Calculated properties

| Formula | Space group | Case | Functional | Remark | Result |
|---|---|---|---|---|---|
| ThCuAsO | P4/nmm, no. 129 | - | HSE06+D3 | - | cell volume per atom 15.8 Å³/atom |
| Gd5Ni3 | P63/mcm | - | r²SCAN | - | formation energy from the elements -0.17 eV/atom |
| RaPdAs (2 1 0) surface | P2_13, no. 198 | - | r²SCAN | - | WF 2.89 eV |
| Cd2P2O7 | C2/m, no. 12 | ion: Mn2+ | a hybrid's calculation of manganese's light (HSE06 ΔSCF on r2SCAN+U's structure, scaled to measurement) | - | Mn²⁺ photoluminescence (PL) energy 2.15 eV |
| CdBr | I4/mmm | (001) surface | r2SCAN+rVV10 | - | E_vac − E_VBM 6.32 eV |
| TlCuS | P4/nmm, no. 129 | - | r2SCAN+rVV10 | - | cell volume per atom 20.5 Å³/atom |
| BaAl2 (0 1 1) surface | Imma, no. 74 | - | RPBE | - | activation barrier Ea for dissociating gaseous NH3 on the surface, calculated with the RPBE functional 0.60 eV; activation barrier Ea for NH3(ads) dissociation calculated with the RPBE functional 1.01 eV; RPBE energy of the NH3 dissociation transition state relative to the gas-phase molecule and clean surface 0.60 eV; RPBE molecular adsorption energy of NH3 -0.41 eV; DFT-RPBE energy of side-by-side NH3 dissociation products -0.28 eV |
| Mg2Pt | Fddd | - | r²SCAN | - | cell volume per atom 18.7 Å³/atom |
| LiLu2Os | Fm-3m | no spin | r2SCAN+rVV10 | - | D_calc 11.99 g cm⁻³; atomization energy per atom 5.13 eV/atom; total DOS at the Fermi energy 0.606 per eV per atom |
| TaC/HfO2 (1.4 nm)/SiO2 (0.5 nm) with 2 N in the oxygen plane and 3 Ru in the contact plane | - | - | Our DFT code (PBE) | - | Vth 0.0758 V; 2D carrier density in the channel 12.9 10¹²/cm²; EWF 4.27 eV; work of separation 4.19 J/m^2 |
| Ga-doped Y2O3 (isolated dopant, Δμ(O) = −2 eV) | - | - | HSE06 | Fermi level 2 eV below the conduction edge | E_form 1.03 eV |
| Y2CrO6 | I-42m, no. 121 | - | r²SCAN | - | D_calc 4.44 g cm⁻³; energy above the convex hull of competing phases 8 meV atom⁻¹; atomization energy per atom 6.20 eV/atom |
| SrMg2 Laves phase | - | - | r²SCAN | - | D_calc 2.40 g cm⁻³; energy above the convex hull of competing phases -42 meV atom⁻¹; atomization energy per atom 1.85 eV/atom; total DOS at the Fermi energy 0.67 per eV per atom |
| surface with H3CO–Si(O)(O)–Si–NH2 dimers | - | - | VASP (PBE, initial state) | - | oxygen 1s binding-energy shift ΔEB 0.07 eV; Si 2p XPS shift of the left-hand atom 1.39 eV; Si 2p XPS shift of the right-hand atom 0.27 eV |
| MnIBr | P2221 | transition: Néel | r2SCAN linear response | - | paramagnetic Curie temperature θp from linear-response theory -263 K; width of the magnon spectrum calculated by linear response 28 meV; spin-wave speed c from linear-response exchange parameters 12.4 km s⁻¹ |
| Sc2CBr2 | R-3m | - | HSE06 | - | computed Eg^dir 2.01 eV |